First-principles data

When C₁₅H₁₉NO [P-1, No. 2] is calculated with r2SCAN+rVV10, the shear modulus is 4.8 GPa, the Young's modulus is 12.7 GPa, the Poisson ratio is 0.31, the density is 1.25 g/cm³, the hydrostatic bulk modulus is 10.9 GPa and the universal anisotropy index is 1.5.
We ran r²SCAN on Y₂MoCrSi₂C [Cm, No. 8] and found that its shear modulus is 79.9 GPa, its Young's modulus is 198 GPa, its Poisson ratio is 0.24, its density is 5.54 g/cm³, its hydrostatic bulk modulus is 124 GPa and its universal anisotropy index is 0.38.
When HgIn4Te2Se [P2/m] is calculated with r2SCAN+rVV10, the shear modulus is 15.3 GPa, the Young's modulus is 41.2 GPa, the Poisson ratio is 0.35, the density is 7.46 g/cm³, the hydrostatic bulk modulus is 45.4 GPa and the universal anisotropy index is 1.8.
We ran r²SCAN on Sc₂ZrMoO₈ [Cmmm, No. 65] and found that its shear modulus is 91.6 GPa, its Young's modulus is 238 GPa, its Poisson ratio is 0.30, its density is 4.67 g/cm³, its hydrostatic bulk modulus is 189 GPa and its universal anisotropy index is 2.0.
We ran r²SCAN on BaCuZnGe₂ [I-4m2, No. 119] and found that its shear modulus is 41.6 GPa, its Young's modulus is 103 GPa, its Poisson ratio is 0.24, its density is 6.60 g/cm³, its hydrostatic bulk modulus is 66.0 GPa and its universal anisotropy index is 0.33.
We ran r2SCAN+rVV10 on Bi₂SnTe₄ [R-3m, No. 166] and found that its shear modulus is 20.9 GPa, its Young's modulus is 51.4 GPa, its Poisson ratio is 0.23, its density is 7.29 g/cm³, its hydrostatic bulk modulus is 30.1 GPa and its universal anisotropy index is 1.8. As measured, it has a density of 7.49 g/cm³ (trigonal, calculated from lattice parameters) and a bulk modulus of 35 GPa (synchrotron powder XRD in a diamond anvil cell).
We ran r²SCAN on HfNi₄Ga [F-43m, No. 216] and found that its shear modulus is 72.3 GPa, its Young's modulus is 193 GPa, its Poisson ratio is 0.34, its density is 10.6 g/cm³, its hydrostatic bulk modulus is 196 GPa and its universal anisotropy index is 0.29.
We ran r2SCAN+rVV10 on Rb₄P₂₁I [Cmcm, No. 63] and found that its shear modulus is 12.7 GPa, its Young's modulus is 31.4 GPa, its Poisson ratio is 0.24, its density is 2.61 g/cm³, its hydrostatic bulk modulus is 16.2 GPa and its universal anisotropy index is 3.3.
When Pd5Au2Te [I4/mmm] is calculated with r²SCAN, the shear modulus is 27.8 GPa, the Young's modulus is 78.7 GPa, the Poisson ratio is 0.42, the density is 13.4 g/cm³, the hydrostatic bulk modulus is 158 GPa and the universal anisotropy index is 2.5.
We ran r²SCAN on FeCo₇ [Fm-3m, No. 225] and found that its shear modulus is 91.7 GPa, its Young's modulus is 240 GPa, its Poisson ratio is 0.31, its density is 8.87 g/cm³, its hydrostatic bulk modulus is 205 GPa and its universal anisotropy index is 2.2.
When ScNiIrSi₂ [I-4m2, No. 119] is calculated with r²SCAN, the shear modulus is 77.6 GPa, the Young's modulus is 202 GPa, the Poisson ratio is 0.30, the density is 7.96 g/cm³, the hydrostatic bulk modulus is 166 GPa and the universal anisotropy index is 0.15.
When LaNiRh [Imma, No. 74] is calculated with r²SCAN, the shear modulus is 32.5 GPa, the Young's modulus is 89.9 GPa, the Poisson ratio is 0.38, the density is 9.56 g/cm³, the hydrostatic bulk modulus is 128 GPa and the universal anisotropy index is 0.60.